Computed values

Crystal	Space group	Case	Theory	Remark	Result	experiment
Sn2GeSiO8	#3	Al(Ge), 1 in 4	r2SCAN+D3(BJ)	doubtful: it includes the strain energy of another functional's geometry	substitution energy -1.64 eV	-
InAl2Sb3	#156	-	PBEsol+D3	doubtful: it includes the strain energy of another functional's geometry	energy of formation -0.08 eV per atom	-
ordered Ge1.5Si1.5N4	#174	V(Ge)^{0}, 28-atom cell	r2SCAN	-	mean outward shift of the defect site's first shell of neighbours 0.060 Å; largest shift of a host atom 0.224 Å	-
rock-salt YSb	Fm-3m	(001) surface, 9.3 Å film	PBE	-	density of states within about 0.2 eV of the Fermi level 0.121 states/eV per atom	-
SiO2 (silica)	#33	(010) surface plane, 17.8 Å film	PBE	-	mean distance to the nearest neighbour 1.610 Å; distance between the film's outermost nuclei 16.85 Å; shortest distance between two atoms 1.523 Å	-
VMnP (100)	#129	6.9 Å film	PBE	doubtful	surface energy 2.09 J/m²	-
Ga3AlS6	Cm	(010) surface, 3.7 Å film	PBE	-	surface energy 0.26 J/m²	-
LaPd5	P6/mmm	-	PBEsol	-	lattice constant a 5.299 Å; lattice constant c 4.425 Å; density 10.36 g/cm³; mean distance to the nearest neighbour 2.731 Å; mean distance from Pd to its 6 nearest neighbours 2.674 Å	a = 5.3, c = 4.431 Å (diffraction)